r²SCAN+SOC run on MoTaAlC (P63mc) finished: calculated band gap = 0.00 eV
mBEEF run on rhombohedral LaFeO3, at 7.5 GPa finished: calculated band gap = 0.00 eV
DD-RSH-CAM run on solid hydrogen peroxide (HO), at 4 GPa finished: calculated band gap = 10.98 eV
HSE run on Sc4CS2 (Cmmm), on the lattice of Y4CS2 finished: calculated band gap = 0.00 eV
r²SCAN run on Pd2Ga2Al (P-3m1) finished: calculated band gap = 0.00 eV
GGA-PBEsol run on Li2TlAs (Fm-3m), on the lattice of Li2TlSb finished: calculated band gap = 0.00 eV
DFT-LDA run on ordered Rb2Se0.5Te0.5 (P4/mmm), on the lattice of K4SeTe finished: calculated band gap = 1.98 eV
PBE0 run on Cu2ZnSiSSe3 (Cm) finished: calculated band gap = 2.46 eV
vdW-DF3-opt1 run on ordered SrTe0.25S0.75 (Pm-3m) finished: calculated band gap = 2.08 eV
HSE run on Sc2Co2Al (Immm) finished: calculated band gap = 0.00 eV
GGA-PBEsol run on CoNi3Mn2 (P2/m) (remark: not the ground state) finished: calculated band gap = 0.00 eV
DD-r²SCANH run on scheelite-type LuVO4 (I41/a) finished: calculated band gap = 4.83 eV; vs expt.: LuVO4 (I41/amd): optical gap = 3.76 eV (at an unstated temperature, by optical absorption, on a single crystal)
DD-r²SCANH run on 1T-HfS2 finished: calculated band gap = 2.10 eV; vs expt.: band gap = 1.96 eV (n-type)
DFT-LDA run on YN (P63/mmc), +3% shear strain between [1-100] and [11-20] finished: calculated band gap = 0.55 eV; vs expt.: unstrained YN (Fm-3m): band gap = 1.5 eV
HSE12s run on WZrS2Se2 (P3m1), -0.8% biaxial strain in the (0001) plane finished: calculated band gap = 0.00 eV
HISS run on ordered Mg0.2Cd0.8Se (R3m), +2.4% biaxial strain in the (0001) plane finished: calculated band gap = 2.02 eV
HSE run on HfZr2C (Cmmm) finished: calculated band gap = 0.00 eV
HSE run on Al3BP4 (P-4m2), on the lattice of Ga3BP4 finished: calculated band gap = 1.68 eV
HSE12 run on TaPO5 (P4/nmm) finished: calculated band gap = 6.04 eV
HSE run on MgHg2O3 (Immm) finished: calculated band gap = 0.00 eV
HSE run on Nb6TiPt (Pm-3) finished: calculated band gap = 0.00 eV
TM run on ordered Sn0.375Si0.125Ge0.5 (Amm2) finished: calculated band gap = 0.00 eV
HLE17 run on ordered Mg0.2Zn0.8Se (I-4) finished: calculated band gap = 2.53 eV
HSE run on Nb2C (P-3m1), -3.6% uniaxial strain along [0001] finished: calculated band gap = 0.00 eV; vs expt.: unstrained NbC0.5 (alloy, orthorhombic): band gap = 0 eV (a metal, no gap)
rMS-RPBEl run on AgAs (P-3m1) finished: calculated band gap = 0.00 eV
GGA-PBEsol run on Na2HgGeSSe3 (Cm) finished: calculated band gap = 0.36 eV
SCAN+rVV10 run on ordered Hg0.4Zn0.6S0.2Se0.8 (R3m), +2.4% biaxial strain in the (11-20) plane finished: calculated band gap = 0.00 eV
PBEsol0 run on KIrS2 (P-3m1) finished: calculated band gap = 3.07 eV
HSE run on RbMgCl3 (Pm-3m) finished: calculated band gap = 5.64 eV
M06-SX run on V3Mo (Fm-3m) finished: calculated band gap = 0.00 eV
HSE run on MnGa (Pm-3m) finished: calculated band gap = 0.00 eV
PBEsol+DMFT run on FeMo3Al2 (P3m1) (remark: not the ground state) finished: calculated band gap = 0.00 eV